Simulation summary

ZrC2 (space group P6/mmm) was studied in PBEsol, where its volume equals 9.4 Å³ per atom.

ScCuS2 (space group P3m1) was studied in revPBE, where its formation energy from the elements equals -1.24 eV per atom.

Within PBEsol, FeSi-type OsSi (space group P213) is found to have a νH of 0.339.

griceite (LiF) was studied in PET-MAD-S 1.6 (machine-learned potential), where its volume equals 8.0 Å³ per atom. As measured, it has a volume of 8.17 Å³/atom (diffraction).

Within PBEsol, YPd2Si2 (space group No. 139) is found to have a second-order elastic constant C33 of 235.4 GPa, a second-order elastic constant C44 of 72.26 GPa, a νH of 0.322, an aggregate compressional wave velocity VP of 5.582 km s⁻¹, a shear sound speed (polycrystalline) of 2.857 km s⁻¹ and a Debye characteristic temperature from elastic data of 373.3 K.

AlB2-type ZrB2 (space group P6/mmm) (at 5 GPa) was studied in WC, where its average DOS within approximately ±0.2 eV of the Fermi level equals 0.101 states/eV per atom.

Within PBEsol, rock-salt LaSb is found to have a νH of 0.269, an aggregate compressional wave velocity VP of 3.929 km s⁻¹, a shear sound speed (polycrystalline) of 2.209 km s⁻¹ and a Debye characteristic temperature from elastic data of 226.9 K. When it is measured, the Debye temperature is 190 K (NaCl type, single crystal).

cubic Rb2S (under 8 GPa) was studied in GW (G0W0@PBE), where its computed bandgap equals 4.08 eV.

Ti2TaAl5 (space group P4/mmm) was studied in PET-OMAD-S (machine-learned potential), where its arithmetic mean of the Voigt and Reuss shear moduli equals 74.01 GPa, its VRH-averaged elastic modulus E equals 182.0 GPa, its second-order elastic constant C11 equals 179.6 GPa, its second-order elastic constant C12 equals 89.76 GPa, its second-order elastic constant C13 equals 69.85 GPa and its second-order elastic constant C33 equals 192.3 GPa.

rock-salt HfC (space group No. 225) (+3% axial strain along [001] at fixed cross-section) was studied in PET-OMAD-S (machine-learned potential), where its minimum optical phonon frequency ω_min at the Γ point (imaginary modes negative) equals 294.2 cm⁻¹.

Within PBE, GaIn2P3 (space group No. 156) is found to have a volume of 24.6 Å³ per atom.

Within LDA, ordered Al0.5Ga0.5P (space group No. 115) is found to have a formation energy from the elements of -0.50 eV per atom.